DFT results

Calculations on Li₂Ra₂MoO₆ (No. 166) with r²SCAN yield a volume of 13.9 Å³ per atom.

Calculations on molybdenum(IV) oxide (MoO₂) (No. 141) with r²SCAN yield a volume of 10.7 Å³ per atom. As measured, MoO2 (P21/c) has a volume of 10.83 Å³/atom (diffraction).

With r²SCAN, we obtain for LiBaCl₃ (No. 167) a volume of 23.8 Å³ per atom.

Calculations on LiGeON (No. 62) with r²SCAN yield a volume of 11.0 Å³ per atom.

Calculations on NbRh (No. 123) with r²SCAN yield a volume of 15.6 Å³ per atom. When it is measured, the volume is 15.38 Å³/atom (diffraction).

With r²SCAN, we obtain for lutetium nickel borocarbide (LuNi₂B₂C) (No. 139) a volume of 10.4 Å³ per atom.

With r²SCAN, we obtain for ScPtZnAl (No. 216) a volume of 15.9 Å³ per atom.

Calculations on SrPdGe2 (Cmcm) with r²SCAN yield a volume of 21.7 Å³ per atom.

Calculations on NaBBr₄ (No. 63) with r2SCAN+rVV10 yield a volume of 27.9 Å³ per atom.

With r²SCAN, we obtain for Pd₃CuH₂ (No. 166) a volume of 10.3 Å³ per atom.

Calculations on NaLiPb₂F₆ (No. 146) with r²SCAN yield a volume of 14.1 Å³ per atom.

With rev-vdW-DF2, we obtain for PbMgSe₂ (No. 59) a volume of 25.2 Å³ per atom.

Calculations on molybdenum dioxydifluoride (MoO₂F₂) (No. 146) with r²SCAN yield a volume of 16.5 Å³ per atom.

With optB86b-vdW, we obtain for BiTi₂NCl₂ (No. 10) a volume of 20.1 Å³ per atom.

Calculations on PdTe₃Se₂ (No. 164) with LDA yield a volume of 24.1 Å³ per atom.

Calculations on RbNa₂O(OH) (No. 107) with r²SCAN yield a volume of 14.1 Å³ per atom.

With r2SCAN+rVV10, we obtain for WMoTe₂ (No. 174) a volume of 27.2 Å³ per atom.

With r²SCAN, we obtain for zirconium(III) fluoride (ZrF₃) (No. 85) a volume of 12.3 Å³ per atom.

Calculations on DyYO₂Te (No. 14) with r²SCAN yield a volume of 19.3 Å³ per atom.

Calculations on AuAlSe₂ (No. 9) with r²SCAN yield a volume of 24.6 Å³ per atom.

Calculations on Rh₃Se₈ (No. 148) with r²SCAN yield a volume of 19.8 Å³ per atom. As measured, it has a volume of 19.54 Å³/atom (diffraction).

With r²SCAN, we obtain for BaTaMoP₂ (No. 119) a volume of 21.5 Å³ per atom.

With r²SCAN, we obtain for TlCuSb2Te4 (R3m) a volume of 31.4 Å³ per atom.

Calculations on Ca2Ti3O8 (P2/m) with r²SCAN yield a volume of 13.0 Å³ per atom.

With optB86b-vdW, we obtain for NbSeBr (No. 186) a volume of 22.2 Å³ per atom.

With r2SCAN+rVV10, we obtain for LiIn₂SbO₆ (No. 31) a volume of 12.1 Å³ per atom.

With r²SCAN, we obtain for LaNi₄Be (No. 187) a volume of 13.6 Å³ per atom.

With r²SCAN, we obtain for Li₄Sr₃Mg₁₃P₄ (No. 129) a volume of 21.8 Å³ per atom.

Calculations on Li₃F₂ (No. 164) with r2SCAN+rVV10 yield a volume of 10.1 Å³ per atom.

With r²SCAN, we obtain for Li₂Fe₃NiSi₂ (No. 115) a volume of 10.9 Å³ per atom.

With r²SCAN, we obtain for BaSr₂TeO₆ (No. 14) a volume of 15.0 Å³ per atom.

Calculations on CuSiPS (No. 31) with r²SCAN yield a volume of 17.7 Å³ per atom.